Computed values

Sn3SiGe2 [Imm2, no. 44], under biaxial strain of -2% in the (001) plane
functional: GGA-PBE
remark: doubtful
density of states within about 0.2 eV of the Fermi level: 0.106 states/eV per atom

SnTiSr2O6 [P4mm, no. 99], under biaxial strain of +1.5% in the (001) plane
functional: DFT-LDA
strain normal to the (001) plane: -1.058 %

CoPtFe2 [Pmmm, no. 47]
functional: PW91
remark: doubtful: it includes the strain energy of another functional's geometry
formation energy: -0.09 eV/atom

SnC3Si [R3m, no. 160]
functional: DFT-LDA
density: 5.276 g/cm³
mean distance to the nearest neighbour: 1.848 Å
lattice constant a: 3.190 Å
lattice constant c: 39.17 Å
mean distance from the C site to its 4 nearest neighbours: 1.936 Å

CuCdS2 [R3m, no. 160]
functional: r²SCAN
density of states within about 0.2 eV of the Fermi level: 0.583 states/eV per atom
mean Fermi velocity: 3.709 10⁵ m/s

γ-Ta2Ba4O9 [P6_3/m, no. 176]
functional: r²SCAN
computed band gap: 4.59 eV

Ge2OF2 [C2/m], -1.5% biaxial strain in the (001) plane
functional: GW (G0W0@PBEsol)
computed band gap: 4.49 eV

Al4B3P7 [Cm, no. 8], +1% (001) biaxial strain, out-of-plane dimension fixed
functional: HSE06@PBE
computed band gap: 1.65 eV

Si [Ia-3]
functional: HSE
computed band gap: 0.00 eV
lab value: band gap = 0.03 eV (far-infrared transmission)

W3Ta4ZrC8 [R3m, no. 160], under biaxial strain of -1.6% in the (0001) plane
functional: PET-MAD-S 1.6 (machine-learned potential)
energy relative to the unstrained cell: 8.004 meV/atom
mean in-plane stress, positive in tension: -7.118 GPa

Al2B2As3P [P-6m2, no. 187]
functional: PBE+D3(BJ)
density: 4.042 g/cm³
mean distance to the nearest neighbour: 2.199 Å
lattice constant a: 3.381 Å
lattice constant c: 13.75 Å
mean distance from the As site to its 3 nearest neighbours: 2.281 Å

RuMn3Te8 [R-3]
functional: PET-OMat-S (machine-learned potential)
volume: 21.7 Å³/atom